HfTiO₄ (C2/m, no. 12), (001) in-plane biaxial strain of -0.8%
functional: rev-vdW-DF2
mean electron effective mass: 0.82 m_e

WMoCo₆ (P6̄m2, no. 187)
functional: r2SCAN
remark: doubtful
volume: 11 Å³/atom

ScH2F (P4/mmm)
functional: WC
computed band gap: 2.1 eV

tetragonal SiS2 (I-42d)
functional: PBE
volume: 23 Å³/atom
measured: volume = 21.34 Å³/atom (diffraction)

YSc₂InN₄ (Pmm2, no. 25), +2% biaxial (001) strain at constant perpendicular cell length
functional: PBEsol
mean electron effective mass: 0.26 m_e

CoV2 (Fm-3m)
functional: PBEsol
lowest optical phonon at the zone centre (negative if imaginary): 218.9 cm⁻¹

GaScO3 (R32), on the lattice of GaAlO3
functional: PBEsol
remark: without LO-TO splitting
highest zone-center phonon frequency: 805 cm-1

MoN (P6₃/mmc, no. 194), (0001) in-plane biaxial strain of -1.6%
functional: LDA
density of states within about 0.2 eV of the Fermi level: 0.396 states/eV per atom

Re₃MoS₅Se₃ (Pm, no. 6)
functional: LDA
remark: doubtful: it includes the strain energy of another functional's geometry
formation energy: -0.6 eV/atom

HgTl₂Te₄ (I4̄, no. 82)
functional: PET-OMAD-S (machine-learned potential)
lowest optical phonon at the zone centre (negative if imaginary): 33.30 cm⁻¹

La₂FeScO₆ (P4/mmm, no. 123), external pressure of 10 GPa
functional: PBEsol
remark: doubtful
largest spin moment on one atom: 2.149 μB

Al2PSb (P3m1)
functional: PET-OMat-S (machine-learned potential)
volume: 25 Å³/atom

Hf₂Sn₂S₇Te (Cm, no. 8), external pressure of 4 GPa
functional: HSE06
computed smallest direct gap: 0.556 eV

diaspore (HAlO2) (Pnma)
functional: rSCAN
volume: 7 Å³/atom
measured: volume = 7.38 Å³/atom (diffraction)

ScAlO₃ (Cm, no. 8), -1.2% strain applied along the [001] axis
functional: SevenNet-l3i5 (machine-learned potential)
energy relative to the unstrained cell: 0.736 meV/atom
uniaxial stress, positive in tension: -1.692 GPa

ScNb₃ (P2/m, no. 10), uniaxial ε_[100] = -3%, ε_⊥ = 0
functional: PBE
remark: doubtful
energy relative to the unstrained cell: 8.282 meV/atom